DFT results

| compound | symmetry | case | theory | remark | result | expt. |
|---|---|---|---|---|---|---|
| triclinic Se<sub>3</sub>S | No. 1 | - | RPA@r2SCAN | - | energy of mixing from S and Se in the C2221 structure 7.680 meV/atom | - |
| cubic Ti-Ru-Ni-Al compound TiRuNiAl | No. 216 | - | PET-OMat-S (machine-learned potential) | - | volume 13.5 Å³/atom | - |
| orthorhombic ordered Hg<sub>0.5</sub>Zn<sub>0.5</sub>BeSSe | No. 35 | - | DFT (PBEsol) | - | mean electronic relative permittivity 7.276; long-wavelength refractive index (mean over directions) 2.697 | - |
| tetragonal ordered In<sub>0.25</sub>Ga<sub>0.25</sub>Al<sub>0.5</sub>P | No. 111 | - | PET-OMAD-S (machine-learned potential) | - | lowest optical phonon at the zone centre (negative if imaginary) 67.85 cm⁻¹ | - |
| tetragonal AgNa<sub>2</sub>PO<sub>4</sub> | No. 121 | - | DFT (PBEsol) | - | mean electron effective mass 0.46 m_e | - |
| tetragonal Zr-Ta-Pd-Zn compound ZrTa<sub>2</sub>PdZn<sub>2</sub> | No. 107 | - | vdW-DF2 | doubtful: the cell and its end members may not have kept one structure | energy of mixing from Zr3PdZn2 and Ta3PdZn2 in the P4/mmm structure 19.72 meV/atom | - |
| hexagonal yttrium copper silicide (YCuSi) | No. 187 | - | AM05 | - | volume 17.9 Å³/atom | YCuSi (P63/mmc): volume 18.49 Å³/atom (diffraction) |
| rhombohedral ordered Zn<sub>0.5</sub>Hg<sub>0.5</sub>S<sub>0.25</sub>Te<sub>0.75</sub> | No. 160 | - | Stillinger-Weber (force field) | - | lowest optical phonon at the zone centre (negative if imaginary) 31.34 cm⁻¹ | - |
| tetragonal francium tin chloride (Fr<sub>2</sub>SnCl<sub>4</sub>) | No. 139 | - | DFT (PBEsol) | - | mean electronic relative permittivity 4.127; long-wavelength refractive index (mean over directions) 2.031 | - |
| NaTaF6 | P42/mcm | - | SevenNet-0 (machine-learned potential) | without LO-TO splitting | highest zone-center phonon frequency 653 cm-1 | - |
| tetragonal Ag<sub>3</sub>AsS<sub>4</sub> | No. 121 | - | HSE06 hybrid DFT | without LO-TO splitting | highest zone-center phonon frequency 386 cm-1 | - |
| cubic strontium indium oxide (Sr<sub>3</sub>InO) | No. 221 | (001)-plane biaxial strain: +2%, cell clamped out of plane | HSE03 | - | computed band gap 0.00 eV | - |
| cubic Li-Zr-Ru-Bi compound LiZrRuBi | No. 216 | - | DFT (PBEsol) | - | computed smallest direct gap 1.098 eV | - |
| CaO | P63/mmc | - | r2SCAN meta-GGA | - | highest zone-centre vibration of the computed cell 535.4 cm⁻¹ | - |
| monoclinic cesium potassium thallium fluoride (Cs<sub>2</sub>KTlF<sub>4</sub>) | No. 8 | - | PET-MAD-S 1.6 (machine-learned potential) | - | bulk modulus 20 GPa | - |
| cubic Nb-Rh-Ni compound NbRhNi<sub>4</sub> | No. 216 | - | MS1 | doubtful: it includes the strain energy of another functional's geometry | formation energy -0.26 eV/atom | - |